First-principles data

Formula; Space group; Case; measured; Method; Remark; Volume per atom [Å^3/atom]
ZnGaAlS4; I-4, #82; -; -; DFT-LDA; -; 20
NaLiSnF6; P312, #149; -; -; r2SCAN meta-GGA; -; 12
Mn2CoGe; P4/mmm, #123; -; -; GGA-PBEsol; -; 12
Fe2Ga2Te5; P-3m1, #164; -; -; BEEF-vdW; "not the ground state; doubtful: the cell isn't fully relaxed"; 28
HfFe5; F-43m, #216; +2% (001) biaxial strain; -; r2SCAN meta-GGA; -; 14
PtSi2; Pnnm, #58; -; -; CHGNet 0.3.0 (machine-learned potential); -; 16
HfTiNbN3; P3m1, #156; -; -; r2SCAN meta-GGA; -; 11
Sr2ScAuO6; Fm-3m; -; -; GGA-PBEsol; -; 13
YGa12; Fm-3m, #225; -; -; PET-MAD-S 1.6 (machine-learned potential); -; 22
Ti3AlN; Pm-3m, #221; +2.4% uniaxial strain parallel to [001]; -; r2SCAN meta-GGA; -; 14
IrSi; Pm-3m; -; IrSi (Pnma): volume = 13.99 Å³/atom (diffraction); SevenNet-l3i5 (machine-learned potential); -; 14
W2B3; Cmcm, #63; -; -; r2SCAN meta-GGA; -; 9
C22H12Se4; P-1, #2; -; -; vdW-DF2; -; 12
SrAu2Sn2; P4/nmm, #129; -; -; PET-OMAD-S (machine-learned potential); -; 25
LaYAl2O6; R32; -; -; r2SCAN meta-GGA; -; 11
C4H9PO4Te; Pc, #7; -; -; r2SCAN+D3(BJ); -; 12
Ba5AuZn4; P4/mmm; -; -; WC; -; 30
CrSn2; P6222, #180; -; CrSn2 (Fddd): volume = 19.68 Å³/atom (diffraction); GGA-PBEsol; -; 20
CoTaMo4; Cmmm; -; -; GGA-PBEsol; -; 15
MgFeIr2; Fm-3m; -; -; PET-OMat-S (machine-learned potential); -; 14
NaCrF6; Fm-3m; -; -; r2SCAN meta-GGA; -; 16
AuZn5Ga4; R-3m; -; -; PET-MAD-S 1.6 (machine-learned potential); -; 16
molybdenum mononitride (MoN); P63/mmc, #194; +0.8% uniaxial strain parallel to [1-100]; unstrained MoN (P63mc): volume = 10.01 Å³/atom (diffraction); HSE06 hybrid DFT; -; 10
FeCo2Ir2ZnGa2; P4mm, #99; -; -; GGA-PBEsol; -; 12